Calculated properties

Q: What does r²SCAN give for BaMoO₄ (P2₁/m, No. 11)?
A: The average volume per atom is 17 A^3/atom.
Experimentally, BaMoO4 (I41/a) has a volume of 16.67 Å³/atom (298 K, diffraction).

Task: estimate the r²SCAN result for Sc₄NiPt₂Ag (R-3m, No. 166).
Answer: Sc 3d PDOS at E_F (states/eV/Sc atom) 0.56, Ni 3d PDOS at E_F (states/eV/Ni atom) 0.64, Pt 5d PDOS at E_F (states/eV/Pt atom) 0.19 and Ag 4d PDOS at E_F (states/eV/Ag atom) 0.052

Q: What does r²SCAN+rVV10 shifted to the HSE06 gap give for Rb5Br4F (I4)?
A: The real part of the refractive index at 589 nm with the electric field perpendicular to c is 1.60 and the refractive index along the c axis at 589 nm is 1.61.

Q: What does r²SCAN give for Li3TiPt4 (I4/mmm)?
A: The avg. Bader vol. (Li) is 2.8 Å3, the avg. Bader vol. (Ti) is 8.6 Å3 and the avg. Bader vol. (Pt) is 22.4 Å3.